| formula | symmetry | method | remark | result | experiment |
|---|---|---|---|---|---|
| Mo2P3 | P-6m2 | DFT (r2SCAN) | - | E_form -0.61 eV per atom | - |
| Sc3CdN | Pm-3m | DFT (r2SCAN) | - | cell volume per atom 17.7 Å³ per atom | - |
| Sb2SeS2 | P21 | hybrid DFT (HSE06) | - | calculated E_g 1.62 eV | Sb2SeS2 (alloy, Pnma): band gap = 1.42 eV (film, optical transmission) |
| Li2BeC | Cmcm, orthorhombic | DFT (r2SCAN) | - | cell volume per atom 9.6 Å³ per atom | - |
| Cr2F5 (chromium(II,III) fluoride) | P-1, triclinic | r²SCAN+U | - | mass density 3.34 g/cm^3 | - |
| Sr2LaOsO6 | P2_1/c, monoclinic | DFT (r2SCAN) | - | largest site-resolved magnetic moment 1.40 μ_B; μ_0M 0.00 T; energy gain of the FM state over the most stable alternative spin configuration -31.7 meV per magnetic atom | - |
| ZrCo3Be2 | P6/mmm, hexagonal | DFT-PBE | - | largest site-resolved magnetic moment 0.45 μ_B; μ_0M 0.20 T; absolute spin polarisation at the Fermi level 56 %; energy gain of the FM state over the most stable alternative spin configuration 3.2 meV per magnetic atom | - |
| K2MgFeF6 | P4/mmm, tetragonal | r²SCAN+U | - | E_form -3.19 eV per atom | - |
| CaRhGe | Pnma | DFT (r2SCAN) | - | cell volume per atom 18.9 Å³ per atom | - |
| Na5HoTe4 | I4_1/amd, tetragonal | DFT-PBE | - | mass density 3.53 g/cm^3 | - |
| Zr3RuIr2Sn3 | I-4m2, tetragonal | DFT (r2SCAN) | - | magnetic moment per atom 0.09 μB per atom | - |
| K3Cr4O12 | R3 | r²SCAN+U | - | E_form -1.96 eV per atom | - |
| RbTbZnTe3 | Cmcm, orthorhombic | hybrid DFT (HSE06) | 4f levels left out | calculated E_g 2.08 eV | - |
| K2BeZnAs2 | Pmmn, orthorhombic | r²SCAN+rVV10 | - | magnetic moment per atom 0.00 μB per atom | - |
| Cs3Sb7 | P2_1/m, monoclinic | hybrid DFT (HSE06) | - | calculated E_g^dir 1.37 eV | - |
| CsCuPdF6 | Imma, orthorhombic | DFT (r2SCAN) | - | E_form -2.01 eV per atom | - |